Computed values

According to LDA, Cd2MgO6Zn3 in P3m1 (remark: doubtful: the gap is so narrow that the bands may be inverted) has a mean electron effective mass of 0.11 m_e. According to PBE+D3(BJ), 6H-cadmium iodide in P3m1 has a calculated band gap of 2.20 eV. In experiments on CdI2 (phase not stated), the band gap is 3.48 eV. According to SevenNet-0 (machine-learned potential), As2GaIn2N in Imm2 has a formation energy of -0.02 eV/atom. According to PBE, Ni3Ta4Ti in I4/mcm has a volume of 15.2 Å³/atom. According to LDA, scandium (Sc) in R-3m ((0001) biaxial strain, ε = +2%) has a volume of 23.1 Å³/atom. As measured, unstrained Sc (P63/mmc) has a volume of 25.00 Å³/atom (diffraction). According to PET-OMat-S (machine-learned potential), MgNb2Se6 in P42/mnm has a volume of 25.0 Å³/atom. According to MACE-MPA-0 (machine-learned potential), Ge5Sb8Si in Pm has a formation energy of 0.27 eV/atom. According to PBE, 4H-silicon carbide ((0001) biaxial strain, ε = +4.5%) (remark: without LO-TO splitting) has a highest zone-center phonon frequency of 859 cm-1. As measured, unstrained SiC (3-layer polytype, F-43m) has a highest zone-centre phonon of 795 cm⁻¹ (Raman).